{"compound": "NbAs", "space_group": "P4/nmm, #129", "method": "r²SCAN", "volume per atom [A^3/atom]": 17.5, "experiment": "NbAs (I41md): volume 17.39 Å³/atom (diffraction)"}
{"compound": "ordered In₀.₆Al₀.₄As", "space_group": "R3m, #160", "system": "uniaxial strain ε = +1.5% along [0001]", "method": "MACE-MPA-0 (machine-learned potential)", "remark": "without LO-TO splitting", "highest phonon wavenumber at q = 0 (without LO–TO splitting) [1/cm]": 327}
{"compound": "Mo₂RhCu", "space_group": "Pmmm, #47", "system": "at the lattice parameters of Mo₂RhPt", "method": "PBEsol+SOC", "density of states within about 0.2 eV of the Fermi energy [states/eV per atom]": 0.709, "average vF [10⁵ m/s]": 4.278}
{"compound": "B5N2P2Sb", "space_group": "R3m", "method": "GGA-PBEsol", "remark": "without LO-TO splitting", "highest phonon wavenumber at q = 0 (without LO–TO splitting) [1/cm]": 1019}
{"compound": "ordered Zn₀.₂₅Cd₀.₅Hg₀.₂₅S₀.₇₅Se₀.₂₅", "space_group": "Pm, #6", "method": "Stillinger-Weber (force field)", "vt (polycrystal) [km/s]": 2.433, "Debye temperature from elastic constants [K]": 278.7}
{"compound": "CuNO₃", "space_group": "R3̄c, #167", "method": "GGA-PBEsol", "hole effective mass mh* harmonically averaged over directions [m_0]": 1.893, "VRH shear modulus G [GPa]": 23.77, "VRH Young's modulus [GPa]": 65.31, "elastic tensor component C11 [GPa]": 141.8, "elastic tensor component C12 [GPa]": 88.54}
{"compound": "ordered CsMgAuSe₁.₅S₀.₅", "space_group": "Cm, #8", "method": "LDA", "remark": "doubtful: it includes the strain energy of another functional's geometry", "E_form [eV atom⁻¹]": -0.99}
{"compound": "Rb₂Na₃LiH₆", "space_group": "C2, #5", "method": "r2SCAN+D3(BJ)", "electron effective mass [m_0]": 0.66}
{"compound": "CoNi₃", "space_group": "R3̄m, #166", "system": "+2.4% biaxial strain in (0001), no Poisson relaxation", "method": "GGA-PBEsol", "density of states within about 0.2 eV of the Fermi energy [states/eV per atom]": 1.323, "average vF [10⁵ m/s]": 2.776, "spin polarization near EF [%]": -74.38, "largest local spin magnetic moment μ_spin [Bohr magnetons]": 1.748, "E_strained − E_unstrained [meV/atom]": 20.31, "average in-plane stress (tensile positive) [GPa]": 12.09, "experiment": "unstrained CoNi3 (Fm-3m): ordered moment 1.9 μB (for Co, neutron diffraction)"}
{"compound": "Ba3CuAg2O6", "space_group": "C2/m", "method": "PBEsol+DMFT", "maximum PM-phase persistent d-shell moment [Bohr magnetons]": 0.013, "largest instantaneous d-shell magnetic moment [Bohr magnetons]": 0.423, "mass enhancement m*/m": 1.002}
{"compound": "Cd₄Zn₂Se₃STe₂", "space_group": "C2, #5", "method": "optPBE-vdW", "computed minimum direct band gap [eV]": 0.361}
{"compound": "L12 Ni₃Fe", "system": "+1.2% isotropic strain within the (001) plane", "method": "HSE", "magnetic moment [μB/atom]": 1.52, "experiment": "unstrained Ni3Fe (Pm-3m): saturation moment per atom 1.183 μB (magnetic induction)"}
{"compound": "ordered MoSn₁.₅Si₀.₅", "space_group": "Fmm2, #42", "method": "HSE", "E_form [eV atom⁻¹]": 0.07}
{"compound": "Ag₂CdGeS₂Te₂", "space_group": "Fmm2, #42", "method": "HSE", "remark": "without LO-TO splitting", "highest phonon wavenumber at q = 0 (without LO–TO splitting) [1/cm]": 337}
{"compound": "Fr2MoCuI6", "space_group": "Fm-3m", "system": "at 1.5 GPa", "method": "PBE0", "remark": "not the ground state", "largest local spin magnetic moment μ_spin [Bohr magnetons]": 2.563}
{"compound": "BaSr₂Hf₃O₉", "space_group": "P4/mmm, #123", "method": "mBEEF", "remark": "doubtful: it includes the strain energy of another functional's geometry", "E_form [eV atom⁻¹]": -3.67}
{"compound": "KGeSb", "space_group": "P3m1, #156", "method": "HSE", "volume per atom [A^3/atom]": 32.1}
{"compound": "Ti₂Ni", "space_group": "I4/mmm, #139", "method": "HISS", "density of states within about 0.2 eV of the Fermi energy [states/eV per atom]": 0.500, "average vF [10⁵ m/s]": 5.284}
{"compound": "Cs₂CuCl", "space_group": "Cmcm, #63", "method": "HSE12s", "computed energy band gap [eV]": 0.00}
{"compound": "CaZn₄Te₅", "space_group": "I4̄m2, #119", "method": "SCAN", "computed energy band gap [eV]": 1.48}
{"compound": "Fr₂K₂OBr₂", "space_group": "I4/mmm, #139", "method": "PET-MAD-S 1.6 (machine-learned potential)", "volume per atom [A^3/atom]": 37.6}
{"compound": "Ca₂ZnO₃", "space_group": "Immm, #71", "method": "BEEF-vdW", "minimum optical phonon frequency ω_min at the Γ point (imaginary modes negative) [1/cm]": -156.0}
{"compound": "Mg3ZnS3Te", "space_group": "R3m", "method": "GGA-PBEsol", "VRH shear modulus G [GPa]": 18.24, "VRH Young's modulus [GPa]": 49.25, "elastic tensor component C11 [GPa]": 83.84, "elastic tensor component C12 [GPa]": 40.12, "elastic tensor component C13 [GPa]": 38.89}
{"compound": "ordered Cs₀.₅K₀.₅InCl₃", "space_group": "R3, #146", "method": "WC", "E_form [eV atom⁻¹]": -1.47}